DFT results

CS2 (space group #64) by r²SCAN+D3(BJ) -> average volume per atom 26 Å³ per atom
La2ScInN (space group #123) by PET-OMat-S (machine-learned potential) -> average volume per atom 24 Å³ per atom
SiSSe (space group #14), uniaxial [001] strain of -2% by GLLB-SC (remark: doubtful) -> electron effective mass m* 0.72 m₀
Bi8SeS5Te6 (space group Pm) by r²SCAN+D3(BJ) -> ΔEf -0.4 eV per atom
InAl5PSb5 (space group P3m1) by r²SCAN -> ΔEf -0.3 eV per atom
HgCN2 (space group #14) by optB88-vdW -> electron effective mass m* 1.14 m₀
UBi2O6 (space group P-3m1), +3% biaxial strain in the (0001) plane, other dimensions held by GGA-PBEsol -> electron effective mass m* 4.58 m₀
Mn2AlB2 MAB phase, biaxially strained by -2.4% in the (100) plane by GGA-PBEsol -> D(E) averaged from about 0.2 eV below to about 0.2 eV above EF 0.557 states/eV per atom, spin polarization near the Fermi level 11.33 %, largest local spin magnetic moment μ_spin 0.267 Bohr magnetons, ΔE vs. the undeformed cell 15.66 meV/atom, mean in-plane stress (negative in compression) -12.38 GPa; vs expt.: unstrained Mn2AlB2 (Cmmm): ordered moment = 0.71 μB (for Mn, 1.6 K, neutron powder diffraction)
Pb3SnTeSSe2 (space group #12) by WC (remark: doubtful: it includes the strain energy of another functional's geometry) -> ΔEf -0.5 eV per atom
AgCeCu2 (space group #194) by GGA-PBEsol (remark: doubtful) -> spin polarization near the Fermi level 46.15 %
WCu3 (space group Pmmn), on the lattice of WNi3 by DFT-LDA -> D(E) averaged from about 0.4 eV below to about 0.4 eV above EF 0.749 states/eV per atom
Ca2TlGaN2 (space group P4mm) by GGA-PBEsol -> average volume per atom 17 Å³ per atom